Simulation summary

Rh2H3 (space group P-4m2)
functional: r2SCAN meta-GGA
average volume per atom: 7.6 Å3/atom

TaSeS (space group P3m1)
functional: r2SCAN meta-GGA
average volume per atom: 21.8 Å3/atom

rock-salt rubidium chloride (space group Fm-3m)
functional: HSE06 hybrid DFT
average volume per atom: 36.9 Å3/atom
expt.: volume 35.63 Å³/atom (diffraction)

LiBaSb (space group Pnma)
functional: r²SCAN+rVV10
average volume per atom: 30.5 Å3/atom
expt.: LiBaSb (P63/mmc): volume 31.22 Å³/atom (293 K, diffraction)

SrZn3O4 (space group I-42m)
functional: HSE06 hybrid DFT
average volume per atom: 13.6 Å3/atom

Li2IBr (space group R-3m)
functional: r²SCAN+D4
average volume per atom: 23.6 Å3/atom

Pb5Re2O12 (space group P-1)
functional: r²SCAN+rVV10
average volume per atom: 17.9 Å3/atom

CaBeSiO4 (space group I-4)
functional: r2SCAN meta-GGA
average volume per atom: 11.5 Å3/atom

YScSe2 (space group R3m)
functional: r2SCAN meta-GGA
average volume per atom: 22.3 Å3/atom

YScS3 (space group Pnma)
functional: r2SCAN meta-GGA
average volume per atom: 21.3 Å3/atom

TlGeI2Br (space group Pc)
functional: r²SCAN+rVV10
average volume per atom: 37.2 Å3/atom

LiCaCd (space group Imm2)
functional: r2SCAN meta-GGA
average volume per atom: 25.8 Å3/atom